First-principles data

| formula | symmetry | case | method | remark | result | experimental value |
|---|---|---|---|---|---|---|
| GaAl2Sb2As | Imm2 | (100) surface, 10.7 Å film | r²SCAN+D3(BJ) | doubtful: it includes the strain energy of another functional's geometry | surface energy γ 0.76 J/m^2 | - |
| MoTiGe2Si2 | F222 | - | DFT (LDA) | - | theoretical band gap Eg 0.00 eV | - |
| tetragonal perovskite TaNaO3 | - | - | optB88-vdW | doubtful: it includes the strain energy of another functional's geometry | formation energy -2.94 eV atom⁻¹ | TaNaO3 (orthorhombic perovskite, Pnma): formation enthalpy -1378 kJ/mol (powder, 298 K, oxide melt solution calorimetry with thermochemical cycle) |
| SnO | Pmn21 | sheet, 3 layers | HSEsol | - | ionisation energy 5.67 eV | SnO (P4/nmm): ionisation energy 4.65 eV (film, p-type, measured in air, photoelectron spectroscopy in air) |
| Al2AsP | P3m1 | neutral Al_{P} (site 1 of 2), 32-atom cell, chemical potentials of the pure elements | DFT-PBE | doubtful: it includes the strain energy of another functional's geometry | energy of formation 4.21 eV | - |
| BiPTa2O4Se4 | Cm | - | MACE-MPA-0 (machine-learned potential) | - | incompressibility 25 GPa | - |
| titanium tin sulfide TiSn2S6 | C2/m | two-dimensional crystal, number of layers: 1 | DFT (LDA) | - | formation energy -0.72 eV atom⁻¹ | - |
| Zn2TeSe | Cm | - | DFT-PBEsol | - | crystal density 5.597 g/cc; avg. NN distance rNN 2.487 Å; unit cell dimension a 13.71 Å; unit cell dimension b 4.144 Å; unit cell dimension c 7.160 Å; lattice angle β of the conventional cell 100.2 ° | - |
| Mo-Ag compound Mo3Ag2 | C2/m | (100)-oriented surface, t_film = 6.8 Å | r²SCAN+SOC | - | average DOS within approximately ±0.2 eV of the Fermi level 0.956 states/eV per atom | - |
| HfTi2N3 | P-3m1 | Mo substituting for Ti, 12.5% Mo | DFT (r2SCAN) | - | average DOS within approximately ±0.4 eV of the Fermi level 0.368 states/eV per atom | - |
| Ni3Sn2Bi2 | C2/m | (001) surface, 10.4 Å film | DFT-PBEsol | - | avg. NN distance rNN 2.575 Å; film thickness (nucleus to nucleus) 8.739 Å; minimum atomic pair distance r_min 2.449 Å | - |
| tin oxide SnO2 | P3121 | (0001)-oriented surface, t_film = 6.3 Å | HSE06@PBE | - | theoretical band gap Eg 2.94 eV | bulk SnO2 (P42/mnm): band gap 3.6 eV (0 K) |
| Ge-I | - | (111)-oriented surface, 13.3 Å film with H-terminated surfaces | hybrid DFT (HSE06) | - | ionisation energy 4.79 eV | - |
| TiKPBr2 | P-6m2 | Se_{P}, 1 out of 7 | DFT (r2SCAN) | - | energy of substitution -1.53 eV | - |
| gallium aluminum arsenide GaAlAs2 | C222 | neutral V_{As} (site 2 of 2), supercell of 24 atoms | DFT (LDA) | - | theoretical largest eigenvalue gap in the neighborhood of the Fermi level 0.350 eV; theoretical energy gap between occupied and unoccupied states 0.000 eV | - |
| Zn5S3TeSe | P1 | - | Stillinger-Weber (force field) | - | volume per atom 22.2 Å³/atom | - |
| W4Se3Te5 | Pm | Sb substituting for Te (site 4 of 5), 20% Sb | DFT (LDA) | - | average DOS within approximately ±0.4 eV of the Fermi level 0.391 states/eV per atom | - |
| sodium barium cadmium antimonide Na2BaCdSb2 | Pmc21 | - | DFT-PBEsol | - | incompressibility 30 GPa | - |
| Li2BiNbO6 | R-3 | (11-20) surface, 7.9 Å film | BLYP | doubtful: it includes the strain energy of another functional's geometry | surface energy γ 0.82 J/m^2 | - |
| titanium nickel sulfide TiNiS2 | Imm2 | (010)-oriented surface, t_film = 16.9 Å | DFT (LDA) | - | average DOS within approximately ±0.2 eV of the Fermi level 0.509 states/eV per atom | - |
| molybdenum telluride MoTe2 | P21/m | - | r²SCAN+D3(BJ) | - | unit cell dimension a 6.318 Å; unit cell dimension b 3.492 Å; unit cell dimension c 14.04 Å | a = 6.328, b = 3.475, c = 13.861 Å (1T' monoclinic, single crystal, synchrotron XRD, on the paper's own axes) |
| Ge3N4 | I-43d | neutral F_{i}, 28-atom simulation cell, Ge-rich chemical potentials | DFT-PBE | - | energy of formation 1.14 eV | - |
| In2AlSb3 | P3m1 | - | DFT (r2SCAN) | - | theoretical largest eigenvalue gap in the neighborhood of the Fermi level 0.542 eV; theoretical energy gap between occupied and unoccupied states 0.542 eV | - |
| cadmium mercury beryllium telluride CdHgBeTe3 | P3m1 | (11-20)-oriented surface, t_film = 6.7 Å | HSE06@PBE | - | theoretical min. direct gap 1.975 eV | - |